{"formula": "InPd5As", "sg": "P4/mmm", "xc": "SCAN", "remark": "doubtful: it includes the strain energy of another functional's geometry", "formation energy [eV/atom]": -0.56}
{"formula": "Sr3TaVO8", "sg": "R3m", "xc": "r2SCAN", "remark": "without LO-TO splitting", "highest zone-center phonon frequency [cm-1]": 927}
{"formula": "BaSr2CaO4", "sg": "Cmmm", "case": "-2.4% biaxial strain in the (001) plane", "xc": "PBEsol", "energy relative to the unstrained cell [meV/atom]": 11.34, "mean in-plane stress, positive in tension [GPa]": -4.598}
{"formula": "InGa2B2As5", "sg": "R3m", "case": "at 3 GPa", "xc": "r2SCAN", "lowest optical phonon at the zone centre (negative if imaginary) [cm⁻¹]": 35.35}
{"formula": "RhPt2Sn", "sg": "P4/mmm", "xc": "r2SCAN+rVV10", "formation energy [eV/atom]": -0.41}
{"formula": "alpha-PbO2-type SnO2", "case": "+1.8% shear strain between [010] and [100]", "xc": "PBEsol", "remark": "without LO-TO splitting", "highest zone-center phonon frequency [cm-1]": 714, "measured": "unstrained SnO2 (rutile (cassiterite), P42/mnm): highest zone-centre phonon 773 cm⁻¹ (Raman)"}
{"formula": "HfZr2BC", "sg": "C2/c", "xc": "r2SCAN+SOC", "volume [Å³/atom]": 16.2}
{"formula": "Mg2ScSn", "sg": "P4/mmm", "xc": "PBEsol", "formation energy [eV/atom]": -0.42}
{"formula": "hexagonal ZrO", "sg": "P-62m", "xc": "PET-MAD-S 1.6 (machine-learned potential)", "volume [Å³/atom]": 13.0, "measured": "ZrO (Fm-3m): volume 12.33 Å³/atom (diffraction)"}
{"formula": "WIrCuAl3", "sg": "P2/m", "xc": "PBEsol+SOC", "density of states within about 0.2 eV of the Fermi level [states/eV per atom]": 0.534}
{"formula": "Mn2PtNi9", "sg": "P-3m1", "xc": "PET-OMat-S (machine-learned potential)", "formation energy [eV/atom]": -0.10}
{"formula": "Li2PtIn", "sg": "F-43m", "xc": "HSE12", "volume [Å³/atom]": 15.8}
{"formula": "BeSe", "sg": "P4/nmm", "case": "-0.5% uniaxial strain along [100]", "xc": "LDA", "volume [Å³/atom]": 17.6}
{"formula": "SrPd5", "sg": "P6/mmm", "xc": "HSE06", "density of states within about 0.4 eV of the Fermi level [states/eV per atom]": 0.606, "highest zone-centre vibration of the computed cell [cm⁻¹]": 235.7}
{"formula": "MgSn4Se5", "sg": "R-3m", "xc": "SCAN+rVV10", "formation energy [eV/atom]": -0.55}
{"formula": "Mg3CdO4", "sg": "P3m1", "xc": "r2SCAN+D3(BJ)", "calculated band gap [eV]": 1.62}
{"formula": "Mg2LiNi", "sg": "P4/mmm", "xc": "PET-OMat-S (machine-learned potential)", "shear modulus (Hill average) [GPa]": 27.37, "Young's modulus (Hill average) [GPa]": 70.29, "elastic constant C11 [GPa]": 106.6, "elastic constant C12 [GPa]": 13.61, "elastic constant C13 [GPa]": 44.71, "elastic constant C33 [GPa]": 70.04}
{"formula": "Ta3Li2", "sg": "I4/mmm", "xc": "HSE06", "bulk modulus [GPa]": 63}
{"formula": "Ga2AlP2As", "sg": "P-3m1", "xc": "PET-OMat-S (machine-learned potential)", "bulk modulus [GPa]": 81}
{"formula": "Hg5ZnS2Te4", "sg": "P3m1", "case": "on the lattice of Cd5ZnS2Te4", "xc": "PET-OMAD-S (machine-learned potential)", "remark": "without LO-TO splitting", "highest zone-center phonon frequency [cm-1]": 298}
{"formula": "HgCdSe2", "sg": "Pmc2_1", "xc": "HSE06", "calculated smallest direct gap [eV]": 0.669}
{"formula": "In2Al2N3Sb", "sg": "Pm", "xc": "r2SCAN", "lattice constant a [Å]": 5.885, "lattice constant b [Å]": 3.509, "lattice constant c [Å]": 6.443, "density [g/cm³]": 5.584, "mean distance to the nearest neighbour [Å]": 2.043, "β of the conventional cell [°]": 91.00}
{"formula": "V2AlZn5", "sg": "C222", "xc": "PBEsol", "density [g/cm³]": 6.680, "mean distance to the nearest neighbour [Å]": 2.651, "lattice constant a [Å]": 5.307, "lattice constant b [Å]": 8.045, "lattice constant c [Å]": 5.307, "mean distance from Al to its 12 nearest neighbours [Å]": 2.719}
{"formula": "Li2SrGeSe2S2", "sg": "Fmm2", "xc": "PBEsol", "static dielectric constant": 10.5}